Calculated properties

Calculations on MnHg₃Se₄ (P-43m) with r2SCAN+rVV10 yield a volume per atom of 28.1 Å^3/atom.
With DFT (PBEsol), we obtain for vanadium dioxide (VO₂) (C2/m) a volume per atom of 10.1 Å^3/atom. In the lab, VO2 (P21/c) shows a volume of 9.79 Å³/atom (diffraction).
With DFT (PBEsol), we obtain for Fe₂Pt₅Zn (I4/mmm) (spin-unpolarized) a volume per atom of 13.6 Å^3/atom.
With DFT (PBEsol), we obtain for Au₂InSn (Pm) (ordering with Pm symmetry, 0% of pairs unlike) a volume per atom of 22.5 Å^3/atom.